r2SCAN+D3(BJ)+SOC predicts that As1 Ba4 Bi1 O8 [Cmmm] (+0.75% strain applied along the [100] axis) has a volume of 16.6 Å³ per atom.
PBEsol predicts that Cu1 P1 S3 [P4_2/mnm] (+2.4% strain applied along the [001] axis) has a volume of 20.4 Å³ per atom.
N12 predicts that Zr2PdIn [P4/mmm] has a volume of 19.7 Å³ per atom.
When Au1 Sn1 (P63/mmc) is measured, the volume is 22.35 Å³/atom (diffraction). r²SCAN predicts that Au1 Sn1 [P2_1/m] has a volume of 22.1 Å³ per atom.
AM05 predicts that Mn4 Sc1 Zr1 [F-43m] has a volume of 13.5 Å³ per atom.
HSE06 predicts that Ga3 N4 Y1 [Pmm2] has a volume of 12.8 Å³ per atom.
SevenNet-l3i5 (machine-learned potential) predicts that As1 B4 P1 Sb2 [Pmm2] has a volume of 15.3 Å³ per atom.
PET-OMat-S (machine-learned potential) gives BaAgAuSiSe4 [C2] a volume of 28.0 Å³ per atom.